C4H16Cl6N2Ti (Pnnm): calculated and measured properties

Volume. Calculations give 12.08 Å³/atom with r²SCAN+rVV10. In the lab it is 12.51 Å³/atom (diffraction).